LDA run on tetragonal tungsten disilicide (I4/mmm, #139) finished: volume = 13.2 Å³ per atom; vs expt.: volume 13.48 Å³/atom (diffraction)